As measured, unstrained C (diamond, Fd-3m) has a highest zone-centre phonon of 1332.3 cm⁻¹ (triply degenerate, only first-order mode, Raman). Calculations on cubic diamond (carbon) ((001) biaxial strain, ε = +3%) with GGA-PBEsol (remark: without LO-TO splitting) yield a top zone-centre optical mode of 1256 cm^-1.
Calculations on tetragonal HfZrGe₂O₈ [I-4m2] ((001) biaxial strain, ε = -3%) with GGA-PBEsol (remark: without LO-TO splitting) yield a top zone-centre optical mode of 944 cm^-1.
Calculations on CsCl-type IrGa with GGA-PBEsol (remark: without LO-TO splitting) yield a top zone-centre optical mode of 179 cm^-1.
Calculations on monoclinic ordered Al₁.₅Ga₀.₅O₃ [Cm] ((010) biaxial strain, ε = -3%) with PET-MAD-S 1.6 (machine-learned potential) (remark: without LO-TO splitting) yield a top zone-centre optical mode of 873 cm^-1.
As measured, NiSi (Pnma) has a highest zone-centre phonon of 398 cm⁻¹ (film, Raman scattering at room temperature). With DFT-LDA, we obtain for orthorhombic nickel monosilicide [Pmmn] ((010) biaxial strain, ε = +3.6%) (remark: without LO-TO splitting) a top zone-centre optical mode of 386 cm^-1.
Calculations on a 2D form of boron nitride (biaxially strained in plane by +1.5%) with MACE-MPA-0 (machine-learned potential) (remark: without LO-TO splitting) yield a top zone-centre optical mode of 716 cm^-1.
With GGA-PBEsol, we obtain for cubic spinel cadmium indium oxide (remark: without LO-TO splitting) a top zone-centre optical mode of 581 cm^-1.
Experimentally, unstrained Ge2Sb2Te5 (alloy, P-3m1) has a highest zone-centre phonon of 173.4 cm⁻¹ (Raman scattering at 633 nm). Calculations on trigonal GST-225 ((0001) biaxial strain, ε = -0.8%) with rVV10 (remark: without LO-TO splitting) yield a top zone-centre optical mode of 161 cm^-1.
With r2SCAN meta-GGA, we obtain for tetragonal thorium diantimonide [P4/nmm] ((110) biaxial strain, ε = -0.75%) (remark: without LO-TO splitting) a top zone-centre optical mode of 145 cm^-1.
Calculations on HfTiN2 [P4/mmm] (+2% biaxial strain in the (001) plane, other dimensions held) with PET-OMAD-S (machine-learned potential) (remark: without LO-TO splitting) yield a top zone-centre optical mode of 563 cm^-1.
With GGA-PBE, we obtain for ScRe2SiC [Cmcm] (remark: without LO-TO splitting) a top zone-centre optical mode of 947 cm^-1.
With SevenNet-l3i5 (machine-learned potential), we obtain for monoclinic TiNb₂N₃ [C2/m] (remark: without LO-TO splitting) a top zone-centre optical mode of 553 cm^-1.
With SevenNet-l3i5 (machine-learned potential), we obtain for orthorhombic WPt [Pmma] (remark: without LO-TO splitting) a top zone-centre optical mode of 183 cm^-1.
In experiments on unstrained KMgF3 (Pm-3m), the highest zone-centre phonon is 456.7 cm⁻¹ (single crystal, infrared reflectivity at room temperature). Calculations on cubic perovskite potassium magnesium trifluoride [Pm-3m] (+1% biaxial strain parallel to (110), zero out-of-plane strain) with SevenNet-l3i5+D3(BJ) (machine-learned potential) (remark: without LO-TO splitting) yield a top zone-centre optical mode of 441 cm^-1.
With PET-OMat-S (machine-learned potential), we obtain for Cd2Co3Ni3C2 [P-4m2] (remark: without LO-TO splitting) a top zone-centre optical mode of 630 cm^-1.
Calculations on orthorhombic MgInP₂C₂ [Pmm2] with PET-MAD-S 1.6 (machine-learned potential) (remark: without LO-TO splitting) yield a top zone-centre optical mode of 1180 cm^-1.
With GFN1-xTB (tight binding), we obtain for hexagonal WMoS₂Se₂ [P-6m2] (uniaxial [1-100] strain of +1%) (remark: without LO-TO splitting) a top zone-centre optical mode of 433 cm^-1.
With MACE-MPA-0 (machine-learned potential), we obtain for tetragonal Sr₂SnRuO₆ [I4/m] (remark: without LO-TO splitting) a top zone-centre optical mode of 681 cm^-1.
With r2SCAN meta-GGA, we obtain for monoclinic ordered Mg₀.₅Zn₀.₅O [C2/m] (uniaxial [010] strain of +2%) (remark: without LO-TO splitting) a top zone-centre optical mode of 586 cm^-1.
Calculations on BaHI [P4/nmm] (+3.38% shear strain between [100] and [001]) with DFT-LDA (remark: without LO-TO splitting) yield a top zone-centre optical mode of 822 cm^-1.
With PET-MAD-S 1.6+D3(BJ) (machine-learned potential), we obtain for tetragonal ordered In₀.₅Al₀.₅Sb [I-42d] (+3% biaxial strain parallel to (001), zero out-of-plane strain) (remark: without LO-TO splitting) a top zone-centre optical mode of 291 cm^-1.
Calculations on Ca2Sc2CAs2 [P-6m2] (+3.6% uniaxial strain along [0001]) with r2SCAN meta-GGA (remark: without LO-TO splitting) yield a top zone-centre optical mode of 396 cm^-1.
Calculations on tetragonal Zr₂Ga [I4/mcm] (cell parameters taken from Zr₂Ni) with MACE-MPA-0 (machine-learned potential) (remark: without LO-TO splitting) yield a top zone-centre optical mode of 227 cm^-1.
Calculations on tetragonal Ba₂ZrNbO₆ [P4/mmm] with SevenNet-l3i5 (machine-learned potential) (remark: without LO-TO splitting) yield a top zone-centre optical mode of 653 cm^-1.
Calculations on TaNbP2 [Imm2] (+3% biaxial strain in the (001) plane, other dimensions held) with PET-OMAD-S (machine-learned potential) (remark: without LO-TO splitting) yield a top zone-centre optical mode of 357 cm^-1.
With GGA-PBEsol, we obtain for tetragonal ScGaN₂O₈ [P-4] (remark: without LO-TO splitting) a top zone-centre optical mode of 1017 cm^-1.
Calculations on Li4H3O3I [P21/m] with MACE-MPA-0 (machine-learned potential) (remark: without LO-TO splitting) yield a top zone-centre optical mode of 3620 cm^-1.
With GGA-PBEsol, we obtain for orthorhombic ordered InP₀.₃₇₅As₀.₆₂₅ [Amm2] (remark: without LO-TO splitting) a top zone-centre optical mode of 315 cm^-1.
With MACE-MPA-0 (machine-learned potential), we obtain for TaPt3 [Pm-3m] (remark: without LO-TO splitting) a top zone-centre optical mode of 157 cm^-1.
With PET-OMAD-S (machine-learned potential), we obtain for orthorhombic W₂MoSi₆ [C222] (-3% biaxial strain parallel to (010), zero out-of-plane strain) (remark: without LO-TO splitting) a top zone-centre optical mode of 466 cm^-1.
With CHGNet 0.3.0 (machine-learned potential), we obtain for a sheet of WSSe (+0.8% biaxial strain in its plane) (remark: without LO-TO splitting) a top zone-centre optical mode of 367 cm^-1.
Calculations on a 2D form of bismuth telluride iodide (biaxially strained in plane by +1.5%) with DFT-LDA (remark: without LO-TO splitting) yield a top zone-centre optical mode of 158 cm^-1.